Crystal & Symmetry & Case & Method & Volume per atom [Å³/atom] & experiment \\
\hline
Pd2AuTe6 & P-31m & P-31m order with 33% unlike pairs & SevenNet-l3i5 (machine-learned potential) & 25.9 & - \\
BiInTe$_3$ & R3m & - & rVV10 & 34.3 & - \\
Zn$_3$HgCd$_6$S$_2$Te$_8$ & P1 & - & HSE06 & 31.1 & - \\
Mn$_3$Al$_3$SiGe$_2$ & Amm2 & - & PBEsol & 12.5 & - \\
MnGa$_2$Al$_6$ & P$\bar{6}$2c & - & r2SCAN & 15.2 & - \\
NiAs-type IrSn & - & at p = 3 GPa & LDA & 18.7 & IrSn (P63/mmc) at ambient pressure: volume 19.05 Å³/atom (diffraction) \\
C$_4$H$_9$PO$_4$S & Pc & +1% [001] uniaxial strain & MACE-MPA-0+D3(BJ) (machine-learned potential) & 11.3 & - \\
Al2SnGeSb2Te8 & Pm & - & r2SCAN+rVV10 & 30.3 & - \\
La$_2$Ir$_4$Si$_4$ON & P4/mmm & - & MACE-MPA-0 (machine-learned potential) & 16.2 & - \\
Li$_2$CdSiS$_2$Se$_2$ & Cc & biaxially strained by +1.5% in the (001) plane & PBEsol & 22.2 & - \\
Sr$_2$RuZnO$_6$ & C2/m & - & r2SCAN & 12.3 & - \\
SrPbSn$_2$O$_6$ & P4/nbm & - & HSE06 & 13.3 & - \\
C6H18BGaO & P21/c & at 1 GPa & r2SCAN+D3(BJ) & 7.8 & C6H18BGaO (P21/c) at ambient pressure: volume 9.26 Å³/atom (190 K, diffraction) \\
PbSbNO$_2$ & P4/mmm & - & rSCAN & 13.2 & - \\
Mn4AuAl5 & P4/mmm & - & PBEsol & 13.3 & - \\
MnHfSb$_2$ & P$\bar{3}$m1 & - & HSE12 & 24.3 & - \\